Simulation summary

Formula & Space group & System & Functional & Volume [Å³/atom] & lab value \\
\hline
La2LuZr4S10 & Cm, #8 & - & DFT (r2SCAN) & 21.5 & - \\
BaLaZr2AsO5 & P4/nmm, #129 & - & DFT (r2SCAN) & 17.1 & - \\
In4TeSe5 & P1, #1 & - & DFT (r2SCAN) & 28.4 & - \\
Ba2La2Cu5Au & P-3m1, #164 & - & DFT (r2SCAN) & 27.2 & - \\
TaNb2Sb & P4/nmm, #129 & - & r2SCAN+rVV10 & 19.5 & - \\
MgTiN2 & Pmc21, #26 & - & DFT (r2SCAN) & 11.4 & - \\
KPbCl3 & Pnma, #62 & - & r2SCAN+rVV10 & 30.6 & - \\
AcPt3 & Pm-3m, #221 & - & DFT (r2SCAN) & 19.9 & - \\
CuAu-ordered InAlAs2 & P-4m2, #115 & - & DFT (r2SCAN) & 25.5 & - \\
Ra4Te3 & R-3m, #166 & - & DFT (r2SCAN) & 54.0 & - \\
YWO4 & Cmmm, #65 & - & hybrid DFT (HSE06) & 12.9 & - \\
LaFe7O12 & Im-3, #204 & - & r2SCAN+U & 10.6 & - \\
iron platinum (FePt) & P4/nmm, #129 & - & DFT (r2SCAN) & 13.9 & FePt (P4/mmm): volume 13.70 Å³/atom (diffraction) \\
PtVO4 & I41md, #109 & - & r2SCAN+rVV10 & 10.3 & - \\
Sc2RuPd & Pmma, #51 & - & DFT (r2SCAN) & 17.0 & - \\
HgGaSbTe & R3m, #160 & - & r2SCAN+rVV10 & 31.3 & - \\
ScZr2Ni2 & C2/m, #12 & - & DFT (r2SCAN) & 18.0 & - \\
Cs3TlW2S8 & Pc, #7 & - & r2SCAN+rVV10 & 31.6 & - \\
Al15Ti8SbO40 & Pm & - & hybrid DFT (HSE06) & 10.4 & - \\
Ti21W2O48 & Pmm2, #25 & - & r2SCAN+U & 10.7 & - \\
V2CdC & P-3m1, #164 & - & DFT (r2SCAN) & 13.4 & - \\
Cs4PtSn9 & P63mc, #186 & - & r2SCAN+rVV10 & 48.5 & - \\
Ti4Ir2N3 & R-3m, #166 & - & DFT (r2SCAN) & 11.6 & - \\
InSnO2 & R-3m, #166 & - & DFT (r2SCAN) & 15.8 & - \\
RbMg6AlGe3O13(OH)F & P-1, #2 & - & DFT (r2SCAN) & 12.2 & - \\
lanthanum diselenide (LaSe2) & P21/c, #14 & - & hybrid DFT (HSE06) & 26.1 & - \\
SrCa3Ti4O12 & Pm, #6 & - & DFT (r2SCAN) & 11.4 & - \\
Sr3PtBi2 & Pnma & - & r2SCAN+rVV10 & 32.8 & - \\
Y2ThIr9 & R-3m & - & DFT (r2SCAN) & 17.8 & - \\
RbIn2Te4 & P-1, #2 & - & r2SCAN+rVV10 & 39.7 & - \\
LiNiSn & P63/mmc, #194 & - & r2SCAN+rVV10 & 15.0 & - \\
Ti16Ta16CuC15N16 & R3m, #160 & spin-restricted & DFT (r2SCAN) & 10.5 & - \\